Computed values

MACE-MPA-0 (machine-learned potential) predicts that CuInO2 (P3m1) has a formation energy of -1.00 eV per atom.
LDA gives Al2SeS (Pmn21) (remark: doubtful: it includes the strain energy of another functional's geometry) a formation energy of -0.75 eV per atom.
PBE+D3(BJ) gives rutile ZnF2 (P42/mnm) a volume of 12.0 Å³ per atom. In the lab, it shows a volume of 11.55 Å³/atom (diffraction).
GGA-PBE gives LaCuSbO (P4/nmm) a density of 6.769 g/cm³, a mean distance to the nearest neighbour of 2.511 Å, a lattice constant a of 4.087 Å, a lattice constant c of 9.991 Å and a mean distance from the Cu site to its 8 nearest neighbours of 2.766 Å.